DFT results

| Formula | Symmetry | Case | experiment | Method | Remark | Result |
|---|---|---|---|---|---|---|
| Ta3WC4 | #12 | - | - | PBEsol | - | theoretical band gap 0.00 eV |
| Cd5S3Se2 | #160 | +2% biaxial strain in the (0001) plane | - | LDA | - | volume 26.2 Å³ per atom |
| fluorite-type yttrium dihydride | - | - | - | optB88-vdW | - | lowest optical phonon at the zone centre (negative if imaginary) 906.1 cm⁻¹ |
| Cd2SeTe | #187 | - | - | revPBE | - | density of states within about 0.2 eV of the Fermi level 0.144 states/eV per atom |
| ScInN2 | #123 | - | - | PBE | - | theoretical smallest direct gap 0.960 eV |
| YLuH6O6 | P-6 | - | - | PBEsol | - | hole mass (harmonic mean over directions) 0.995 m_e |
| Cu | Fm-3m | at 7.5 GPa | Cu (Fm-3m) at ambient pressure: band gap 0 eV (a metal, no gap) | rSCAN | - | theoretical band gap 0.00 eV |
| Co3Pd | #166 | -3% biaxial strain in the (0001) plane | - | PET-OMat-S (machine-learned potential) | - | volume 11.6 Å³ per atom |
| V2WTa2C5 | R-3m | - | - | rev-vdW-DF2 | - | theoretical band gap 0.00 eV |
| pentaniobium trisilicide | #193 | - | Nb5Si3 (I4/mcm): formation enthalpy -516.8 kJ/mol (powder, 298 K, direct synthesis calorimetry) | PBE | - | formation energy -0.60 eV per atom |
| HgMnSeTe | #156 | - | - | PBE | - | largest spin moment on one atom 4.280 μB |
| K2TiF6 | P-3m1 | +1.5% shear strain between [11-20] and [1-100] | - | PBEsol | doubtful | hole mass (harmonic mean over directions) 5.749 m_e |
| InGa2Al3N6 | P3m1 | +2.25% shear strain between [1-100] and [0001] | - | PBEsol | - | mean distance to the nearest neighbour 1.925 Å; shortest distance from Ga to its first shell of neighbours 1.927 Å; longest distance from Ga to its first shell of neighbours 1.961 Å |
| Mg2VO4 | Fd-3m | - | - | LDA | - | magnetic moment 0.14 μB per atom |
| MgCd2ZnSe4 | #160 | - | - | SevenNet-0 (machine-learned potential) | - | lowest optical phonon at the zone centre (negative if imaginary) 31.11 cm⁻¹ |
| Nb2TaMoP4 | #187 | - | - | PBE | - | density 7.806 g/cm³; mean distance to the nearest neighbour 2.513 Å; lattice constant a 3.302 Å; lattice constant c 26.43 Å; mean distance from the Nb site to its 6 nearest neighbours 2.538 Å |
| PbPdCo2O4 | #10 | +1.5% uniaxial strain along [010] | - | PET-OMat-S (machine-learned potential) | - | volume 11.8 Å³ per atom |
| GaB3N2P2 | Pmm2 | at 2 GPa | - | GLLB-SC | - | electron effective mass 0.48 electron masses |
| CrTiMoN3 | #156 | - | - | PBEsol | doubtful | formation energy -0.89 eV per atom |
| cobalt monoboride | #62 | - | - | PBE | - | density of states at the Fermi level 0.103 states/eV per atom |
| BaSrZr2O6 | #38 | - | - | PBEsol | - | volume 14.4 Å³ per atom |
| Sc2InGaSe6 | #146 | - | - | HSEsol | - | theoretical band gap 1.08 eV |
| Ta3Te5Se | #8 | on the lattice of Ir3Te5Se | - | PBE | - | density of states within about 0.2 eV of the Fermi level 0.606 states/eV per atom |
| Zn3Ge3P4Br4 | #44 | - | - | PBE | - | formation energy -0.12 eV per atom |